OsO2 [P42/mnm], +3% biaxial strain in the (001) plane; r²SCAN; min. optical phonon freq. at Γ (imag. as negative): 157.4 cm-1
AuIn2 [Fm-3m, #225], 8 GPa; GGA-PBEsol; resistivity ρ at 300 K: 5.3 μΩ·cm; vs experimental value: AuIn2 (Fm-3m) at ambient pressure: resistivity = 8 μΩ cm (295 K, quoted from Jan et al.)
Cl4KRb3 [Pm-3m, #221]; GGA-PBE; formation enthalpy: -2.14 eV atom⁻¹
HgTe [F-43m], at 4 GPa; GGA-PBEsol; V/N: 32.0 A^3/atom; vs experimental value: HgTe (F-43m) at ambient pressure: volume = 34.01 Å³/atom (diffraction)
AlN2Sc [R3m, #160], uniaxially strained by +1.6% along [1-100], zero transverse strain; BLYP (remark: doubtful: the k-points may have missed a band edge, or a crossing of bands); electron effective mass: 1.73 mₑ
B2GaN2P [I-4m2, #119], +3.6% (001) biaxial strain; GGA-PBE; calculated VBM–CBM gap: 0.90 eV
Ga-I, uniaxially strained by +0.5% along [100]; r²SCAN; average DOS within approximately ±0.2 eV of the Fermi level: 0.162 states/eV per atom; mean carrier speed at the Fermi energy: 8.194 10⁵ m/s; orientationally averaged unscreened plasma frequency: 5.650 eV; orientationally averaged ρλ figure of merit: 19.21 10⁻¹⁶ Ω m²; energy relative to the unstrained structure: 0.185 meV/atom; axial stress under uniaxial loading (tensile positive): 0.295 GPa
Al2MgSe4 [Fd-3m, #227]; PET-MAD-S 1.6 (machine-learned potential) (remark: without LO-TO splitting); highest phonon wavenumber at q = 0 (without LO–TO splitting): 384 cm-1
MgTe [Fm-3m, #225]; GGA-PBEsol; formation enthalpy: -0.83 eV atom⁻¹; vs experimental value: MgTe (phase not stated): formation enthalpy = -50 kcal/mol, or -1.08 eV/atom (298 K)
C2HfTa [P4/nmm, #129]; GGA-PBEsol; min. optical phonon freq. at Γ (imag. as negative): 112.7 cm-1; basal-plane ρe-ph at 300 K: 23.71 μΩ·cm; ρph(300 K) along c: 23.70 μΩ·cm; electron-phonon coupling parameter: 0.584; mean free path of electrons at 300 K: 5.796 nm
hexagonal close-packed Y, 4.5 GPa; GGA-PBEsol; resistivity ρ at 300 K: 52.7 μΩ·cm; vs experimental value: Y (hcp, P63/mmc) at ambient pressure: resistivity = 59.6 μΩ cm (298 K)
Al2Ni [P-3m1, #164]; MACE-MPA-0 (machine-learned potential); V/N: 13.8 A^3/atom
C [Fd-3m, #227], uniaxially strained by +1.6% along [001], zero transverse strain; GW (G0W0 from PBE); calculated minimum vertical band gap: 7.183 eV; vs experimental value: unstrained C (diamond, Fd-3m): smallest direct gap = 7.3 eV (298 K)
wurtzite SZn, 5 GPa; GGA-PBEsol; relative change in volume ΔV/V0: -5.467 %
TiF2 [Fm-3m]; HSE06+D3(BJ); calculated VBM–CBM gap: 2.78 eV
CTaTi [P3m1, #156]; GGA-PBE; V/N: 13.5 A^3/atom